Calculated properties

- ordered MgS$_{0.25}$Se$_{0.25}$Te$_{0.5}$ in Aem2: GGA-PBEsol V/N 28.4 Å3/atom
- cubic barium zirconium oxide in Pm$\bar{3}$m: BLYP V/N 15.7 Å3/atom; vs experiment: volume 14.73 Å³/atom (diffraction)
- Li2TaNbO6 in R3: DFT-LDA V/N 10.2 Å3/atom
- TaNb$_2$VC$_2$ in Cm, under uniaxial strain of +2.4% in the [100] direction: MACE-MPA-0 (machine-learned potential) V/N 13.4 Å3/atom
- ordered In$_{0.25}$Al$_{0.5}$Ga$_{0.25}$P$_{0.75}$Sb$_{0.25}$ in P1: r2SCAN meta-GGA V/N 23.7 Å3/atom
- W$_2$MoN$_3$ in Imm2: r2SCAN meta-GGA V/N 10.2 Å3/atom
- beta-germanium(II) telluride: GGA-PBE V/N 27.1 Å3/atom; vs experiment: volume 27.27 Å³/atom (diffraction)
- ScTaCd$_2$As$_2$ in F222: DFT-LDA V/N 18.1 Å3/atom
- WReSe$_4$ in P$\bar{6}$m2: rev-vdW-DF2 V/N 20.4 Å3/atom
- CsCl-type TaMo: GGA-PBEsol V/N 16.3 Å3/atom
- Sc$_2$GeTiO$_7$ in Cm: r2SCAN meta-GGA V/N 12.9 Å3/atom
- Sn$_4$Ge$_3$Pb$_3$ in Imm2: GGA-PBEsol V/N 33.6 Å3/atom